DFT results

MnNi2Pt9 [P-3m1] was studied in PBEsol, where its energy of mixing from MnPt3 and NiPt3 in the Pm-3m structure equals 6.556 meV/atom, its Poisson's ratio (Hill average) equals 0.331, its longitudinal speed of sound in a polycrystal equals 4.585 km/s, its transverse speed of sound in a polycrystal equals 2.306 km/s and its elastic Debye temperature equals 318.1 K.
ordered Ba0.5Ca0.5As [P-6m2, #187] was studied in LAK, where its computed band gap equals 0.49 eV.
Within rSCAN, ordered Sc0.5Al0.5N [P3m1, #156] is found to have a volume of 12.3 Å³ per atom.
Within r²SCAN+rVV10, Pd2B [I4/mcm, #140] is found to have a volume of 11.6 Å³ per atom. When Pd2B (Pnnm) is measured, the volume is 12.47 Å³/atom (diffraction).
ordered MnHgS0.5Te1.5 [R3m, #160] was studied in PBEsol, where its magnetic moment equals 1.23 μB per atom.
AlMnCr [I4mm, #107] was studied in MACE-MPA-0 (machine-learned potential) (remark: without LO-TO splitting), where its highest zone-center phonon equals 320 cm⁻¹.
Within optB88-vdW, SnSeS4 [P2/m, #10] (at 4 GPa) is found to have a volume of 20.7 Å³ per atom.
Within r²SCANh, 1T-hafnium diselenide is found to have a computed band gap of 1.31 eV. Experiment gives it a band gap of 1.13 eV.
barium trisulfide [Aea2, #41] was studied in r²SCAN, where its volume equals 28.5 Å³ per atom. In the lab, BaS3 (P21212) shows a volume of 24.16 Å³/atom (diffraction).
Within DSH, MgIn2Se4 [I-42m] is found to have a computed smallest direct gap of 2.510 eV.
Within r²SCAN, Zn5Ca3O8 [P3m1, #156] is found to have a hole mass (harmonic mean over directions) of 1.331 m_e.
Within r²SCAN, CaF2-type cobalt disilicide (+6.75% shear strain between [110] and [001]) is found to have a mean distance to the nearest neighbour of 2.273 Å, a shortest distance from Si to its first shell of neighbours of 2.273 Å and a longest distance from Si to its first shell of neighbours of 2.330 Å.
Hf4C2AsTe [P-6m2, #187] was studied in HSE06, where its density of states within about 0.2 eV of the Fermi level equals 0.235 states/eV per atom.
Within LDA, trigonal BaSi2 [P-3m1] (+1.5% biaxial strain in the (10-10) plane) (remark: without LO-TO splitting) is found to have a highest zone-center phonon of 417 cm⁻¹. Measurements on BaSi2 (orthorhombic, Pnma) find a highest zone-centre phonon of 486 cm⁻¹ (film, Raman microscopy).
Within vdW-DF2, SnHgAg2S4 [I-42m, #121] is found to have a volume of 27.9 Å³ per atom.
Within HSEsol+SOC, Ta2Ga [P63/mmc] (remark: without LO-TO splitting) is found to have a highest zone-center phonon of 241 cm⁻¹.